Computed values

* hexagonal Ni2Sn in P63/mmc, no. 194, at p = 10 GPa: PBEsol density of states within about 0.2 eV of the Fermi energy 0.565 states/eV per atom
* CuBr2 in P-3m1: LDA density of states within about 0.2 eV of the Fermi energy 1.260 states/eV per atom, avg. Fermi velocity v_F 1.747 10⁵ m/s, spin polarization around the Fermi energy -55.11 %, largest local spin magnetic moment μ_spin 0.401 μ_B [experimental value: CuBr2 (C2/m): ordered moment = 0.39 μB (for Cu, 1.8 K, neutron powder diffraction)]
* trigonal CoFeNi in P3m1, no. 156, [0001] axis strained by +2%, remaining dimensions unchanged: PBEsol density of states within about 0.2 eV of the Fermi energy 1.223 states/eV per atom, avg. Fermi velocity v_F 2.499 10⁵ m/s, spin polarization around the Fermi energy -64.10 %, largest local spin magnetic moment μ_spin 2.393 μ_B, E(ε) − E(0) 4.626 meV/atom, uniaxial stress σ (positive in tension) 7.503 GPa
* rhombohedral AsMgPPb in R3m, no. 160, using the MgGePAs cell parameters: PBE+SOC density of states within about 0.2 eV of the Fermi energy 0.148 states/eV per atom
* orthorhombic ordered Zr0.5Ti0.5WSi2 in Pmm2, no. 25, at p = 4 GPa: LAK density of states within about 0.2 eV of the Fermi energy 0.365 states/eV per atom
* orthorhombic As2Na2Ni in Cmcm, no. 63: PBE density of states within about 0.2 eV of the Fermi energy 0.251 states/eV per atom
* TaNbRu6 in P4/mmm: r2SCAN density of states within about 0.2 eV of the Fermi energy 1.099 states/eV per atom
* orthorhombic Co2IrNi in Pmmm, no. 47: PBEsol (remark: not the ground state) density of states within about 0.2 eV of the Fermi energy 1.566 states/eV per atom, avg. Fermi velocity v_F 2.371 10⁵ m/s, spin polarization around the Fermi energy -25.75 %, largest local spin magnetic moment μ_spin 1.571 μ_B
* monoclinic AlFeO6Sc2 in C2/m, no. 12: PBEsol density of states within about 0.2 eV of the Fermi energy 0.267 states/eV per atom, spin polarization around the Fermi energy -64.93 %
* monoclinic CuNiRh2 in Cm, no. 8, under uniaxial strain of +1.5% in the [100] direction: optB88-vdW density of states within about 0.2 eV of the Fermi energy 1.440 states/eV per atom, avg. Fermi velocity v_F 2.136 10⁵ m/s
* Zr4CN3 in R-3m, -0.75% biaxial strain in the (10-10) plane: PBE density of states within about 0.2 eV of the Fermi energy 0.292 states/eV per atom
* Br2Pd5Zn, two-dimensional structure: r2SCAN density of states within about 0.2 eV of the Fermi energy 0.785 states/eV per atom
* ordered NbS1.5Se0.5, two-dimensional structure: PBEsol density of states within about 0.2 eV of the Fermi energy 0.824 states/eV per atom
* tetragonal Ba2NbO6Ru in P4/mmm, no. 123: PBEsol density of states within about 0.2 eV of the Fermi energy 0.310 states/eV per atom, largest local spin magnetic moment μ_spin 0.786 μ_B
* tetragonal Fe2Pd3Pt2 in I4/mmm, no. 139: PBE (remark: doubtful) density of states within about 0.2 eV of the Fermi energy 1.314 states/eV per atom
* CuGaS2 in P4/mmm: r2SCAN density of states within about 0.2 eV of the Fermi energy 0.367 states/eV per atom, avg. Fermi velocity v_F 6.889 10⁵ m/s